DFT results

Task: estimate the PBEsol result for Mg substituting for Si in ThSi2-type YSi2 (space group I41/amd) (1 in 20).
Answer: mean density of states in a window of roughly ±0.4 eV centred on E_F 0.417 states/eV per atom

Task: estimate the AM05 result for neutral antisite Au on the Hf sublattice (AuHf) in HfZrAu₂Ge₄ (space group P4mm, tetragonal) (32 atoms per supercell).
Answer: mean density of states in a window of roughly ±0.4 eV centred on E_F 0.411 states/eV per atom

Q: What does r2SCAN give for FeCo₅Ni₂(100) surface (space group I4/mmm, tetragonal) (thickness t = 5.2 Å)?
A: The avg. NN distance r_NN is 2.431 Å, the extent of the slab's atomic coordinates along the surface normal is 3.476 Å and the min. internuclear distance is 2.412 Å.

Task: estimate the HSE06 result for CaGa₂SiN₄(100) surface (space group I4̄2m, tetragonal) (thickness t = 9.8 Å).
Answer: surface energy 2.30 J m⁻²

Task: estimate the SCAN+rVV10 result for NbIrCu₄ (space group F4̄3m, cubic).
Answer: mean density of states in a window of roughly ±0.4 eV centred on E_F 0.309 states/eV per atom

Task: estimate the PET-MAD-S 1.6 (machine-learned potential) result for TiPtAuCu (space group I4̄m2, tetragonal).
Answer: volume per atom 14.9 Å3/atom

Q: What does HISS give for the (110) surface of LaTl5S4 (space group C2/m) (8.1 Å film) (remark: doubtful: it includes the strain energy of another functional's geometry)?
A: The surface energy is 0.36 J m⁻².

Q: What does PBEsol give for Mn₂CoIn (space group F4̄3m, cubic) (remark: doubtful)?
A: The mean density of states in a window of roughly ±0.4 eV centred on E_F is 0.735 states/eV per atom, the spin polarisation of the electronic states near the Fermi level is 19.17 % and the highest spin magnetic moment among all atomic sites is 3.101 μ_B.

Q: What does HSEsol give for In3AlN3P (space group Cm)?
A: The calculated direct band gap is 1.005 eV.

Task: estimate the PBEsol result for zinc monoselenide(112̄0) surface (space group R3m, rhombohedral) (thickness t = 6.0 Å).
Answer: surface energy 0.42 J m⁻²
When ZnSe (F-43m) is measured, the surface energy is 0.6 J/m² ((110) face, fracture energy, fracture experiments).

Q: What does HSE06 give for Ti₄C₃O (space group R3̄m, rhombohedral) (remark: doubtful: it includes the strain energy of another functional's geometry)?
A: The ΔE_f is -1.46 eV per atom.

Q: What does r2SCAN give for a neutral Cd vacancy defect (VCd) (next to 1 S and 3 Se) in ordered CdS₀.₂Se₀.₈ (space group I4̄, tetragonal) (30 atoms per supercell) (remark: doubtful: the moment doesn't fit the electron count, so bands are partly filled on this k-mesh)?
A: The total spin magnetic moment of the cell is 1.744 μ_B and the highest spin magnetic moment among all atomic sites is 0.263 μ_B.

Q: What does HSE06 give for neutral antisite C on the Si sublattice (CSi) (4-fold site) in Si₅C₃ (space group I4̄2m, tetragonal) (supercell of 32 atoms, under carbon-rich conditions) (remark: doubtful: it includes the strain energy of another functional's geometry)?
A: The defect formation enthalpy ΔH_f is -1.33 eV.

Task: estimate the SG4 result for Cs₂OsO₂Cl₄ (space group I4/mmm, tetragonal).
Answer: hole effective mass m_h* harmonically averaged over directions 3.080 mₑ

Task: estimate the r2SCAN result for orthorhombic nickel monogermanide(100) surface (space group Pnma, orthorhombic) (thickness t = 10.6 Å).
Answer: avg. NN distance r_NN 2.342 Å, extent of the slab's atomic coordinates along the surface normal 9.904 Å and min. internuclear distance 2.302 Å

Task: estimate the WC result for Mg₂Ga(0001) surface (space group P6₃/mmc, hexagonal) (thickness t = 14.4 Å).
Answer: mean density of states in a window of roughly ±0.2 eV centred on E_F 0.397 states/eV per atom

Task: estimate the PBEsol+DMFT result for Ba-site La (LaBa) in Ba₂ScRuO₆ (space group Fm3̄m, cubic) (sublattice concentration 1/6) (remark: not the ground state).
Answer: largest persistent d-electron local moment in the paramagnet 2.377 μ_B and largest instantaneous d-electron local moment 2.686 μ_B

Q: What does PET-OMat-S+D3(BJ) (machine-learned potential) give for Sr₃Cd₂P₄ (space group C2/m, monoclinic) (remark: without LO-TO splitting)?
A: The highest optical phonon frequency at Γ is 419 1/cm.

Task: estimate the r2SCAN result for Zn-site Al (AlZn) (site 2 of 3) in ordered Mg₀.₅Zn₀.₅Se (space group P1, triclinic) (sublattice concentration 1/6).
Answer: unit cell dimension a 4.216 Å, b 6.647 Å, c lattice constant 10.82 Å, mean dopant-site bond length (CN = 4) 2.453 Å and relative change in volume per atom 1.173 %

Q: What does MS-B86bl give for a slab model of the (0001) surface of Ru₄Co (t_film ≈ 11 Å, surface ∥ parent {111}_cubic, outermost Ru → Ir)?
A: The mean density of states in a window of roughly ±0.2 eV centred on E_F is 1.120 states/eV per atom, the spin polarisation of the electronic states near the Fermi level is 1.72 % and the highest spin magnetic moment among all atomic sites is 1.681 μ_B.

Q: What does TPSS give for Pb₂CdS₃ (space group Immm, orthorhombic)?
A: The calculated direct band gap is 1.307 eV.

Task: estimate the PBEsol result for GaBiTe₂(101̄0) surface (space group R3̄m, rhombohedral) (thickness t = 5.1 Å).
Answer: surface energy 0.36 J m⁻²

Q: What does PBEsol give for vanadium monoboride (space group Pnma, orthorhombic)?
A: The volume per atom is 8.9 Å3/atom.
Experimentally, VB (Cmcm) has a volume of 9.43 Å³/atom (diffraction).

Q: What does LDA (VWN) give for Ir4Ni2Pd3 (space group Immm)?
A: The mean density of states in a window of roughly ±0.4 eV centred on E_F is 1.496 states/eV per atom.